Calculated properties

| crystal | symmetry | system | functional | remark | result | expt. |
|---|---|---|---|---|---|---|
| 413 MAX phase AlTi₄N₃ | - | - | PBE0 | - | length of lattice vector a 2.963 Å; unit-cell parameter c 23.258 Å | a = 2.99, c = 23.38 Å (hexagonal, 298 K) |
| Li₂In₂GeSe₆ | Cc | structure relaxed with r2SCAN+rVV10 | B3LYP | - | calculated minimum direct band gap 2.52 eV | band gap 2.3 eV (powder) |
| CsCl-type CsBr | - | - | HSE06+D3 | - | static k value 7 | static permittivity 6.51 (CsCl type) |
| cotunnite-type BaH₂ | - | - | r2SCAN0 | - | calculated electronic band gap 4.8 eV | - |
| C14 YOs2 | P63/mmc | - | PBE | - | length of lattice vector a 5.316 Å; unit-cell parameter c 8.878 Å | a = 5.307, c = 8.79 Å (hexagonal Laves C14, MgZn2-type, 300 K, powder XRD) |
| spinel-type K₂Zn(CN)₄ | - | - | RPBE | - | enthalpy of formation -0.2 eV per atom | formation enthalpy -100 kJ/mol (298 K) |
| orpiment (As2S3) | P21/c | - | AM05 | it relaxed far from the starting structure | length of lattice vector a 4.406 Å; unit-cell parameter b 15.924 Å; unit-cell parameter c 12.118 Å; beta 111.32 ° | a = 4.22, b = 9.57, c = 11.46 Å (monoclinic layered orpiment, powder XRD, on the paper's own axes) |
| BaCuB₂O₅ | C2 | - | revPBE+D3 | in its own antiferromagnetic order | magnetization M 0.0 Bohr magnetons per atom | - |